DFT results

LAK predicts that hexagonal diamond Si (space group P63/mmc) (+1% biaxial strain in the (10-10) plane) has an atomic volume of 20.7 Å³/atom. In experiments on unstrained Si (Fd-3m), the volume is 20.02 Å³/atom (diffraction).
LDA predicts that orthorhombic tridymite (SiO2) (space group C2221, orthorhombic) (uniaxial [100] strain of -1.2%) has an atomic volume of 13.0 Å³/atom. As measured, unstrained SiO2 (C2221) has a volume of 15.08 Å³/atom (diffraction).
PBEsol predicts that PbPS3 (space group P21/c, monoclinic) has an atomic volume of 22.7 Å³/atom.
PBE gives wurtzite ZnS (space group P63mc, hexagonal) (-2.4% (11-20) biaxial strain) an atomic volume of 19.6 Å³/atom. As measured, unstrained ZnS (P63mc) has a volume of 19.81 Å³/atom (diffraction).
LDA gives hexagonal CsMgCl3 (+1% (0001) biaxial strain) an atomic volume of 25.8 Å³/atom.
CHGNet 0.3.0+D3(BJ) (machine-learned potential) predicts that ZrPtS2Se2 (space group C2/m, monoclinic) (+0.5% (100) biaxial strain) has an atomic volume of 20.4 Å³/atom.
PBE predicts that rock-salt YAs has an atomic volume of 24.7 Å³/atom. In the lab, YAs (Fm-3m) shows a volume of 24.21 Å³/atom (diffraction).
GFN1-xTB (tight binding) predicts that ordered Sn0.375Ge0.375Si0.25 (space group P3m1, trigonal) (-1% (11-20) biaxial strain) has an atomic volume of 26.3 Å³/atom.
SevenNet-0 (machine-learned potential) predicts that RuIrCo (space group P3m1, trigonal) (at a pressure of 6 GPa) has an atomic volume of 13.0 Å³/atom.
PW91 gives SnSi2 (space group I4/mmm, tetragonal) an atomic volume of 20.0 Å³/atom.
LDA gives TlAlF4 (space group C2/c, monoclinic) an atomic volume of 12.7 Å³/atom. In the lab, TlAlF4 (P4/mmm) shows a volume of 14.23 Å³/atom (diffraction).
GFN1-xTB (tight binding) predicts that Si3GeSn2 (space group Imm2, orthorhombic) (uniaxial [001] strain of +1.6%) has an atomic volume of 25.6 Å³/atom.